DFT results

Q: What does hybrid DFT (HSE06) give for FrH (Fm-3m)?
A: The calculated lowest direct bandgap is 2.75 eV.

Q: What does hybrid DFT (HSE06) give for RbSb(BF₄)F₃ (R3)?
A: The calculated lowest direct bandgap is 7.26 eV.

Q: What does hybrid DFT (HSE06) give for AlGeTe (R-3m)?
A: The calculated lowest direct bandgap is 1.25 eV.

Q: What does hybrid DFT (HSE06) give for SrGa2Se4 (I422)?
A: The calculated lowest direct bandgap is 2.99 eV.

Q: What does hybrid DFT (HSE06) give for CaGeO3 perovskite (Pnma)?
A: The calculated lowest direct bandgap is 3.96 eV.

Q: What does hybrid DFT (HSE06) give for CuAu-type CuGaTe₂?
A: The calculated lowest direct bandgap is 0.73 eV.
In the lab, CuGaTe2 (chalcopyrite, I-42d) shows a band gap of 1.23 eV.

Q: What does hybrid DFT (HSE06) give for cotunnite-type CaF₂?
A: The calculated lowest direct bandgap is 9.83 eV, the density is 3.44 g/cm³ and the energy relative to competing phases is 53 meV/atom.
When CaF2 (Fm-3m) is measured, the smallest direct gap is 12.1 eV (far-UV reflectance) and the density is 3.18 g/cm³ (natural).

Task: estimate the hybrid DFT (HSE06) result for KAg₂PS₄ (I-42m).
Answer: calculated lowest direct bandgap 2.80 eV

Q: What does r2SCANh give for RbZnP (P6₃/mmc)?
A: The calculated lowest direct bandgap is 1.55 eV and the density is 3.85 g/cm³.

Task: estimate the hybrid DFT (HSE06) result for Cs₂PdSe₂ (Immm).
Answer: calculated lowest direct bandgap 2.39 eV

Task: estimate the hybrid DFT (HSE06) result for ZrSiO₄ (I4₁/amd).
Answer: calculated lowest direct bandgap 6.79 eV

Q: What does hybrid DFT (HSE06) give for CsCN (R3m)?
A: The calculated lowest direct bandgap is 7.01 eV.